Compound  Symmetry  System  Functional  Remark  Bulk modulus [GPa]  observed
tetragonal Al4MnPd5  P4/mmm  -  SevenNet-l3i5 (machine-learned potential)  not the ground state; doubtful: it relaxed to a cell whose proportions differ from the given one's by over 8%  134  -
tetragonal V5Ru4Co  P4/mmm  -  PET-OMat-S (machine-learned potential)  -  214  -
TiW3C2N2  P3m1  -  PET-OMat-S (machine-learned potential)  -  327  -
cubic MgIrNiIn  F-43m  -  PET-OMat-S (machine-learned potential)  -  135  -
Au6NiBi  P4/mmm  on the lattice of Pd6NiBi  r2SCAN  -  276  -
tetragonal Rh2CoSi  I4/mmm  -  PET-OMat-S (machine-learned potential)  -  206  -
monoclinic CaSF  C2/m  -  r2SCAN  -  53  -
hexagonal NbC  P-6m2  -  PBEsol  -  287  NbC (Fm-3m): bulk modulus = 300 GPa (room-temperature experiment of Brown et al. 1966)
AlSc2InN4  P2/m  -  MACE-MPA-0 (machine-learned potential)  -  208  -
tetragonal CeIrCoSi2  I-4m2  -  MACE-MPA-0 (machine-learned potential)  -  144  -
orthorhombic Ti6Cr5Al  Immm  -  SevenNet-0 (machine-learned potential)  -  157  -
tetragonal CoPdSi4  P4/mmm  -  PBEsol  -  164  -
monoclinic C20H12As4S4  C2/c  -  rVV10  -  11  -
tetragonal RhCo4Ga5  P4/mmm  -  SevenNet-l3i5 (machine-learned potential)  -  183  -
monoclinic Pd4In2SnSb  Pm  -  MACE-MPA-0 (machine-learned potential)  doubtful: it relaxed to a cell whose proportions differ from the given one's by over 8%  74  -
Co2Ni2Cu3  Imm2  -  EAM (force field)  -  155  -
trigonal MgTlO6Cl  P312  -  r2SCAN  -  126  -
hexagonal CoPtCu6  P-6m2  -  r2SCAN  -  174  -
MgAl2Se2Te2  C2  -  r2SCAN  -  35  -
Co6RuNi  Pmm2  -  MACE-MPA-0 (machine-learned potential)  -  211  -
face-centered cubic Rh  -  -  MACE-MPA-0 (machine-learned potential)  -  298  bulk modulus = 282 GPa (298 K)
trigonal SrRuTeO6  P312  -  PBEsol  -  101  -
trigonal Hf6ScGaN  P3m1  -  PET-OMat-S (machine-learned potential)  -  109  -
tetragonal CoCu4Ag4  I4/mmm  -  PET-OMat-S (machine-learned potential)  not the ground state  110  -
Mg4Ta2Ni3Pd3  P4/mmm  on the lattice of Mg4Ta2Pd3Pt3  HSE06  -  85  -
monoclinic Sr2Au2TiSe5  C2/m  -  SevenNet-l3i5 (machine-learned potential)  -  53  -
triclinic CrPtF6  P-1  on the lattice of CuPtF6  PBEsol  -  42  -
hexagonal Ba2AuNiSb2  P-6m2  -  r2SCAN  -  53  -
cubic NbRhCoCu  F-43m  -  PBEsol  -  235  -
SrCoSb  P63/mmc  -  PBEsol  -  64  -
rhombohedral B2AsSb  R3m  on the lattice of B2PSb  PET-OMAD-S (machine-learned potential)  -  154  -
Sc4BiTe3  Pmmm  -  MACE-MPA-0 (machine-learned potential)  -  58  -